Simulation summary

Within rev-vdW-DF2, Hf2PbH2 [P-3m1] is found to have a volume of 15 Å³/atom.

Within r2SCAN+rVV10, AlHSe [P3m1] is found to have a volume of 21 Å³/atom.

CoHf₂Te₂ [P6₃/mmc] was studied in r2SCAN+rVV10, where its volume equals 24 Å³/atom.

barium iron tantalate [R3̄m] was studied in r²SCAN, where its volume equals 13 Å³/atom.

Within r2SCAN+rVV10, HfGe₂O₆ [P3̄1m] is found to have a volume of 10 Å³/atom.

Within r²SCAN, Ti₃O₄(OH)₄ [C2] is found to have a volume of 9 Å³/atom.

SnTaO₃F [Pc] was studied in r2SCAN+rVV10, where its volume equals 16 Å³/atom.

Within r²SCAN, AgLaOTe [P4/nmm] is found to have a volume of 22 Å³/atom.

Na₅Li₂Hg [P4/mmm] was studied in r²SCAN, where its volume equals 29 Å³/atom.

Within r²SCAN, BeZrF₆ [Fm3̄m] is found to have a volume of 13 Å³/atom.

Within r2SCAN+rVV10, platinum(II) bromide [Pnnm] is found to have a volume of 26 Å³/atom.

Within r2SCAN+rVV10, 2H-niobium disulfide is found to have a volume of 20 Å³/atom.

Within r²SCAN, K2PdF4 [C2/m] is found to have a volume of 17 Å³/atom.

Within r2SCAN+rVV10, La₂AcIn [P4/mmm] is found to have a volume of 34 Å³/atom.

Within r²SCAN, K₂Cu₂TiS₄ [P4₂/mcm] is found to have a volume of 22 Å³/atom.

KIO3 [P1] was studied in r²SCAN, where its volume equals 18 Å³/atom. Experimentally, KIO3 (Pm-3m) has a volume of 17.85 Å³/atom (diffraction).